Calculated properties

Ca2La4Sn2ON (space group No. 139) was studied in MS0, where its density of states within about 0.2 eV of the Fermi energy equals 0.612 states/eV per atom.
Within DFT (LDA), CdNbPt2 (space group No. 123) is found to have a lowest zone-centre optic mode frequency (negative when imaginary) of 88.89 1/cm.
orthorhombic tungsten diphosphide (+1% biaxial strain in the (001) plane) was studied in DFT-HSE06, where its average volume per atom equals 14.7 Å³ per atom. Experiment gives unstrained WP2 (Cmc21) a volume of 14.64 Å³/atom (diffraction).
MgAu2GeO4 (space group I-4) was studied in DFT-PBEsol, where its lowest zone-centre optic mode frequency (negative when imaginary) equals -126.4 1/cm.
Within DFT-r2SCAN, Ag2In3Sn (space group Fmm2) (remark: doubtful: the k-mesh, or the interpolation on it, may be too coarse) is found to have a mean nearest-neighbour (NN) spacing of 2.927 angstrom, a unit cell dimension a of 5.666 angstrom, a cell parameter along the b axis of 9.750 angstrom and a c lattice constant of 9.830 angstrom.
MgScAu2Si2 (space group No. 187) was studied in DFT-r2SCAN (remark: without LO-TO splitting), where its highest optical phonon frequency at Γ equals 337 1/cm.
Within r2SCAN0, MgTl2SiSe4 (space group I-42m) (on the lattice of MgTl2SiTe4) is found to have a calculated band gap of 2.39 eV.
Within DFT-HSE06, CsRb2KH4 (space group No. 123) (-4.5% biaxial strain in the (001) plane) is found to have an average volume per atom of 25.9 Å³ per atom.
Within DFT-r2SCAN, zirconium molybdate (space group No. 15) (-0.75% uniaxial strain along [001]) is found to have a unit cell dimension a of 11.48 angstrom, a cell parameter along the b axis of 7.923 angstrom, a c lattice constant of 7.424 angstrom, a crystal density of 4.767 g/cm³, a mean nearest-neighbour (NN) spacing of 1.828 angstrom and a shortest center-to-vertex distance in the Zr coordination polyhedron of 2.132 angstrom. Measurements on ZrMo2O8 (C2/c) find a = 11.433, b = 7.935, c = 7.46 Å (single crystal, single-crystal diffraction, on the paper's own axes). Measurements on unstrained ZrMo2O8 (monoclinic, C2/c) find a density of 4.771 g/cm³ (powder, X-ray density, X-ray diffraction).
Sn7Ge6Si3 (space group No. 6) was studied in TM (remark: doubtful: it includes the strain energy of another functional's geometry), where its heat of formation equals 0.09 eV atom⁻¹.
Within MS-B86bl, ZrRhPtAu (space group No. 47) is found to have an average volume per atom of 16.2 Å³ per atom.
Hg2SeTe (space group No. 160) was studied in DFT (LDA) (remark: without LO-TO splitting), where its highest optical phonon frequency at Γ equals 128 1/cm.
Within mBEEF, Ga2Al2P3Bi (space group No. 156) (remark: doubtful: it includes the strain energy of another functional's geometry) is found to have a heat of formation of -0.38 eV atom⁻¹.
RbNaLi2S2 (space group No. 99) was studied in DFT-PBEsol, where its lowest zone-centre optic mode frequency (negative when imaginary) equals 86.12 1/cm, its mean electronic dielectric constant ε∞ equals 3.851, its zero-frequency electronic refractive index (directional average) equals 1.962 and its optical birefringence (extraordinary minus ordinary) equals -0.023.
Within PET-OMat-S (machine-learned potential), NbIrCo2 (space group No. 123) (+1.6% biaxial strain in the (110) plane, other dimensions held) (remark: without LO-TO splitting) is found to have a highest optical phonon frequency at Γ of 209 1/cm.
Within DFT-PBEsol, PtTiGeSi (space group Pmn21) (remark: without LO-TO splitting) is found to have a highest optical phonon frequency at Γ of 370 1/cm.
Within DFT-r2SCAN, Sc2GaAl2N5 (space group No. 166) is found to have a crystal density of 4.840 g/cm³, a mean nearest-neighbour (NN) spacing of 2.118 angstrom, a unit cell dimension a of 3.021 angstrom, a c lattice constant of 36.94 angstrom and a ⟨dNN⟩ (Ga site, 6-fold coordination) of 2.135 angstrom.
Y5In (space group No. 123) was studied in DFT-r2SCAN, where its lowest zone-centre optic mode frequency (negative when imaginary) equals 59.03 1/cm.
MgSnTe2 (space group No. 166) was studied in r2SCAN+rVV10, where its average volume per atom equals 29.0 Å³ per atom.
Within SevenNet-0 (machine-learned potential), CdCuOS (space group No. 129) (+1.5% biaxial strain in the (100) plane) is found to have an average volume per atom of 16.2 Å³ per atom.
Zn2SnSiO6 (space group No. 146) was studied in r2SCAN+D3(BJ)-ATM, where its electron band mass equals 0.28 m_e.
barium disilicide (space group No. 191) was studied in TM, where its density of states within about 0.2 eV of the Fermi energy equals 0.576 states/eV per atom and its ⟨vF⟩ equals 5.724 10⁵ m/s.
Within DFT-r2SCAN, Au3BiTe4 (space group No. 12) is found to have a lowest zone-centre optic mode frequency (negative when imaginary) of -49.11 1/cm.
HgAlSBr (space group P3m1) was studied in HSE06+D3, where its average volume per atom equals 28.7 Å³ per atom.
Within MACE-MPA-0 (machine-learned potential), Mg7S5SeTe (space group No. 160) is found to have a compression modulus of 66 GPa.
Within PET-MAD-S 1.6+D3(BJ) (machine-learned potential), TaP (space group I41md) (-1.6% uniaxial strain along [110]) (remark: without LO-TO splitting) is found to have a highest optical phonon frequency at Γ of 408 1/cm. Experimentally, unstrained TaP (non-centrosymmetric body-centred tetragonal (NbAs type), I41md) has a highest zone-centre phonon of 410.9 cm⁻¹ (single crystal, 300 K, polarized micro-Raman).
Within DFT-PBEsol, Ba2FeSbO6 (space group No. 225) (remark: not the ground state) is found to have an electron band mass of 0.57 m_e.
Within HSE03, ScCo2Al (space group Fm-3m) (on the lattice of ScCo2Sn) is found to have a density of states within about 0.2 eV of the Fermi energy of 0.478 states/eV per atom, a spin polarization around the Fermi energy of -5.06 % and a maximum atom-resolved spin moment of 1.895 μ_B.
Within DFT-r2SCAN, PbSi7C2Ge6 (space group Imm2) (+1.6% uniaxial strain along [001]) is found to have a unit cell dimension a of 7.359 angstrom, a cell parameter along the b axis of 7.519 angstrom, a c lattice constant of 11.00 angstrom, a crystal density of 4.710 g/cm³, a mean nearest-neighbour (NN) spacing of 2.201 angstrom and a shortest center-to-vertex distance in the Si coordination polyhedron of 1.980 angstrom.
Within DFT-r2SCAN, KAuC2 (space group No. 131) (+2.4% biaxial strain in the (001) plane) is found to have a unit cell dimension a of 5.275 angstrom, a c lattice constant of 7.317 angstrom, a crystal density of 4.243 g/cm³, a mean nearest-neighbour (NN) spacing of 1.945 angstrom, a shortest center-to-vertex distance in the C coordination polyhedron of 1.248 angstrom and a distance from C to its farthest first-shell neighbor of 1.248 angstrom.
Within DFT-r2SCAN, InGaB3P5 (space group No. 8) (on the lattice of InGaB3As5) (remark: doubtful: the result may have an error that comes from the set-up or the analysis) is found to have a mean first-shell distance at the P site of 2.207 angstrom.
Within r2SCAN+rVV10, HfRhNiCu (space group No. 47) (+1.6% biaxial strain in the (001) plane) is found to have a density of states within about 0.2 eV of the Fermi energy of 0.251 states/eV per atom, a ⟨vF⟩ of 3.303 10⁵ m/s and an average in-plane stress (tensile positive) of 4.532 GPa.